Calculated properties

Formula & Space group & Case & lab value & Theory & Remark & Result \\
\hline
Y2MoO2 & I4/mmm & - & - & HSE06 & not the ground state & C$_{33}$ 102.0 GPa; C$_{44}$ 30.97 GPa; largest local magnetic moment (spin contribution) 3.564 μ_B; Poisson's ratio (Hill) 0.279; polycrystalline P-wave velocity 5.026 km s⁻¹; polycrystalline transverse sound velocity 2.782 km s⁻¹ \\
A15 Fe & Pm-3n & - & Fe (Im-3m): volume 11.78 Å³/atom (diffraction) & MEAM (force field) & - & volume per atom 12.0 Å³/atom \\
Ca4O4Br3Cl & Cm & - & - & r2SCAN+D3(BJ) & doubtful & m$_h$* (harmonic average over directions) 1.249 m_e \\
hexagonal NaLuO$_2$ & P6$_3$/mmc & uniaxial [1$\bar{1}$00] strain of -1% & - & r²SCAN & - & mean lateral strain ε$_{lat}$ 0.187 % \\